Task: estimate the MS2 result for a two-dimensional crystal of In6Se5S.
Answer: VBM depth below vacuum 6.2 eV

Q: What does LAK give for GeSb2S4 (R3m, rhombohedral) (-0.5% uniaxial strain along [0001])?
A: The harmonic average of the effective mass of holes over crystal directions is 0.576 m_0.

Task: estimate the hybrid DFT (HSE06) result for SnPtS4 (P-3m1, trigonal) (+2% biaxial strain in the (0001) plane, other dimensions held).
Answer: computed minimum direct band gap 1.938 eV

Task: estimate the PET-OMat-S (machine-learned potential) result for 14H-SiC (+2% biaxial strain in the (0001) plane).
Answer: cell volume per atom 11 Å3/atom
As measured, unstrained SiC (P3m1) has a volume of 10.35 Å³/atom (diffraction).

Task: estimate the DFT (PBEsol) result for Ir2Cu (I4/mcm, tetragonal) (on the lattice of Al2Cu).
Answer: density of states within about 0.2 eV of the Fermi energy 1.725 states/eV per atom, direction-averaged ωp 3.888 eV, in-plane Drude plasma frequency 3.306 eV, Drude plasma energy ħω_p along the c axis 4.847 eV, product of resistivity and electron mean free path, averaged over directions 9.153 10⁻¹⁶ Ω m² and basal-plane ρλ 10.84 10⁻¹⁶ Ω m²

Q: What does PET-OMat-S (machine-learned potential) give for TiTaRuAl (P4mm, tetragonal)?
A: The cell volume per atom is 16 Å3/atom.

Q: What does DFT (PBEsol) give for Li3As (P6/mmm, hexagonal)?
A: The average electron effective mass is 0.38 m_0.

Q: What does DFT (PBEsol) give for cadmoselite (CdSe)?
A: The cell volume per atom is 28 Å3/atom.
Experiment gives CdSe (P63mc) a volume of 28.05 Å³/atom (diffraction).

Q: What does DFT (r2SCAN) give for Al2AsSb (R3m, rhombohedral) (-2% uniaxial strain along [11-20])?
A: The ⟨ε⊥⟩ is 0.471 %.

Q: What does HSE06@PBE give for InBiC3N6 (R3c, rhombohedral)?
A: The computed minimum direct band gap is 3.637 eV.

Q: What does DFT (PBEsol) give for Mg2MnFeO6 (P4/mmm)?
A: The density of states within about 0.2 eV of the Fermi energy is 0.337 states/eV per atom, the spin polarization near the Fermi level is 0.83 % and the maximum spin magnetic moment on a single atom is 2.605 μB.

Task: estimate the DFT (PBE) result for In2Ga3Sb5 (R3m) (-2% biaxial strain in the (0001) plane).
Answer: a-axis length 4.427 Å, unit cell dimension c 55.95 Å, mass density 5.496 g/cm³, ⟨dNN⟩ 2.711 Å, shortest Ga–X distance (X in the first shell) 2.684 Å and longest Ga–X distance (X = first-shell neighbor) 2.705 Å

Task: estimate the TPSS result for MgGeN2 (P3m1, trigonal).
Answer: ΔHf -0.4 eV atom⁻¹

Task: estimate the DFT (PBE) result for SmCoAl (Pnma, orthorhombic).
Answer: cell volume per atom 19 Å3/atom

Task: estimate the DFT (LDA) result for a two-dimensional crystal of HfZrN2Br2.
Answer: average two-dimensional elastic modulus E2D 143.4 N/m

Q: What does DFT (PBEsol) give for Cs2AuSbCl6 (P4/mmm, tetragonal) (at 2 GPa)?
A: The cell volume per atom is 28 Å3/atom.

Q: What does DFT (PBEsol) give for VTa2NbS8 (Pmmm, orthorhombic)?
A: The cell volume per atom is 19 Å3/atom.

Q: What does DFT (PBEsol) give for Zn3Au3Si2 (Pmmm, orthorhombic) (at 8 GPa)?
A: The cell volume per atom is 15 Å3/atom.

Task: estimate the MACE-MPA-0+D3(BJ) (machine-learned potential) result for PbSi5N8 (R-3m, rhombohedral) (remark: without LO-TO splitting).
Answer: top zone-centre optical mode 854 cm-1

Task: estimate the HSE06@PBE result for Li2GaAlO4 (C2221, orthorhombic).
Answer: computed minimum direct band gap 5.516 eV

Q: What does PET-OMat-S (machine-learned potential) give for Mg3ZnO4 (Pm-3m) (+1% biaxial strain in the (001) plane)?
A: The cell volume per atom is 10 Å3/atom.

Task: estimate the DFT (PBEsol) result for Sn2GeSi (P-4m2) (+1% biaxial strain in the (001) plane).
Answer: strain component in the direction normal to (001) -0.950 %

Task: estimate the DFT (r2SCAN) result for Ti2SiSn (Pmmm, orthorhombic) (remark: doubtful: it includes the strain energy of another functional's geometry).
Answer: ΔHf -0.3 eV atom⁻¹

Task: estimate the DFT (r2SCAN) result for IrRhAl (Pmmm, orthorhombic).
Answer: average Fermi velocity 4.199 10⁵ m/s